Computed values

crystal & space group & case & functional & remark & result & measured \\
\hline
ZnPd2Cu & Fm-3m, no. 225 & -1.6% biaxial strain in the (110) plane & r²SCAN & - & near-Fermi-level density of states (DOS, window half-width ≈ 0.2 eV) 0.160 states/eV per atom; mean carrier speed at the Fermi energy 10.24 10⁵ m/s; strain energy E_s 6.742 meV/atom; half-trace of the in-plane stress tensor (compression negative) -5.199 GPa & - \\
TaNbV2O10 & Amm2, no. 38 & - & HSE06 & - & formation energy per atom -2.51 eV/atom & - \\
LaPO3 & R3m, no. 160 & - & PBEsol & without LO-TO splitting & highest Γ-point phonon frequency 886 cm-1 & - \\
Na2PtI2Br4 & P-1, no. 2 & - & r2SCAN+D3(BJ) & - & cell volume per atom 30.4 Å^3/atom & - \\
cristobalite-like germanium(IV) selenide & I-42d, no. 122 & - & PBEsol & - & crystal density 4.798 g/cm^3; mean NN distance 2.375 angstrom; length of lattice vector a 5.755 angstrom; unit-cell parameter c 9.639 angstrom; ⟨d_NN⟩ (Se site, 2-fold coordination) 2.375 angstrom & a = 5.731, c = 9.691 Å (powder X-ray diffraction); GeSe2 (amorphous): density 4.16 g/cm³ (293 K) \\
akimotoite (magnesium metasilicate) & R-3, no. 148 & - & HSE06+BSE & - & n at 589 nm including e–h interaction 1.774 & MgSiO3 (enstatite): refractive index 1.66 (at 589 nm, single listed value) \\
mercury(II) selenide & Pnma, no. 62 & -0.75% biaxial strain in the (100) plane & HSE06+D3(BJ) & - & calculated energy band gap 0.80 eV & unstrained HgSe (F-43m): band gap 0.0 eV (zero-gap material) \\
LaAuSe2 & Pnnm, no. 58 & -4.5% biaxial strain in the (010) plane, other dimensions held & optB88-vdW & - & strain energy E_s 35.51 meV/atom; half-trace of the in-plane stress tensor (compression negative) -4.853 GPa & - \\
TiAl3-type Pd3In & - & at 5 GPa & PET-OMat-S (machine-learned potential) & without LO-TO splitting & highest Γ-point phonon frequency 207 cm-1 & - \\
Mg2In3GaO8 & R-3m, no. 166 & - & EV93 & - & conduction-band effective mass 0.29 m_e & - \\
Ta3Nb2CN4 & P3m1, no. 156 & - & r²SCAN & - & length of lattice vector a 2.963 angstrom; unit-cell parameter c 14.37 angstrom; crystal density 12.11 g/cm^3; mean NN distance 2.219 angstrom & - \\
BaSr2CaTe4 & P2/m, no. 10 & - & r²SCAN & - & hole effective mass (harmonic mean over directions) 0.386 m_e & - \\